HISS+SOC predicts that Sn3PbS3Se (Pmmm, #47) has a calculated electronic band gap of 0.00 eV.
rev-vdW-DF2 predicts that intermetallic CrMoAu10 (C2/m, #12) has a total magnetic moment per atom of 0.37 Bohr magnetons per atom.
Experiment gives unstrained AgGaSe2 (I-42d) a band gap of 1.83 eV (polycrystal, 10 K, photoluminescence). GW (G₀W₀@HSE06) predicts that chalcopyrite AgGaSe2 (I-42d) (+2.4% uniaxial strain along [110]) has a calculated E_g (direct) of 1.691 eV.
DFT (LDA) gives SrY3Si4 (strontium yttrium silicide) (Cm, #8) a calculated electronic band gap of 0.00 eV.
TM predicts that Ga2AlNP2 (P3m1, #156) ((0001) biaxial strain, ε = +2%) has an atomic volume of 17.6 Å3/atom.
Experimentally, unstrained AlNbO4 (C2/m) has a static permittivity of 12 (ceramic, at microwave frequency). DFT (r2SCAN) predicts that monoclinic aluminium niobate (C2/m, #12) (uniaxial [010] strain of +1.5%) has a static dielectric constant of 13.3.
r2SCAN+SOC predicts that Bi2In2S5O (P1, #1) ((010) biaxial strain, ε = -0.75%) has an atomic volume of 23.4 Å3/atom.
hybrid DFT (HSE06) predicts that ZrOTe (P4/nmm, #129) has a calculated E_g (direct) of 1.629 eV.
hybrid DFT (HSE06) predicts that In4NP2As (R3m) (at 6 GPa) has an atomic volume of 22.0 Å3/atom.
DFT (PBEsol) gives BaCd3Te4 (Cmmm) (remark: without LO-TO splitting) a top zone-centre optical mode of 149 cm^-1.
rSCAN predicts that intermetallic Mg3Sr (Fm-3m, #225) has a calculated electronic band gap of 0.00 eV.
DFT (PBEsol) gives K3AuC4N4 (R3c, #161) an atomic volume of 20.0 Å3/atom.
DFT (PBEsol) predicts that Sc2SnSe (scandium tin selenide) (R-3m, #166) has an elastic constant C13 of 76.37 GPa, an elastic constant C33 of 113.4 GPa, an elastic constant C44 of 46.59 GPa, a ν_H of 0.389, a polycrystalline longitudinal sound velocity of 4.324 km s⁻¹ and a speed of sound (shear waves, polycrystal) of 1.841 km s⁻¹.
r2SCAN+SOC predicts that intermetallic Au3Al (P4/mmm, #123) has an E_form of -0.18 eV per atom.
DFT (LDA) gives intermetallic CsKIn2Pb2 (P4mm, #99) (shear strain of +1.12% between the [100] and [001] directions) (remark: doubtful) a density of electronic states g(E) within roughly 0.2 eV on either side of the Fermi level of 0.172 states/eV per atom.
GFN1-xTB (tight binding) gives B4NP2As (R3m) a B_0 of 189 GPa.
DFT (PBEsol) gives Mg3CdO4 (magnesium cadmium oxide) (Pmmm, #47) a calculated E_g (direct) of 2.648 eV.
DFT (PBEsol) gives AuZnIn (F-43m) an atomic volume of 20.5 Å3/atom.
When AlN (P63mc) is measured, the band gap is 6.2 eV (adamantine, 300 K). revTPSS predicts that wurtzite AlN (P63mc) has a calculated E_g (direct) of 4.108 eV.
PET-OMat-S+D3(BJ) (machine-learned potential) predicts that Sn7GeAs8Se8 (P2) has an E_form of -0.15 eV per atom.
hybrid DFT (HSE06) gives TlScCl2F4 (C2/m, #12) a calculated electronic band gap of 3.42 eV.
GAM gives K3BrCl2F6 (C2/m, #12) an average high-frequency dielectric constant of 2.105 and a polarization-averaged long-wavelength refractive index of 1.451.
DFT (r2SCAN) gives Li3MoO3F3 (R3, #146) (pressure: 1.5 GPa) a static dielectric constant of 9.2.
OFR2 gives Heusler ScPd2Sn an E_form of -0.86 eV per atom.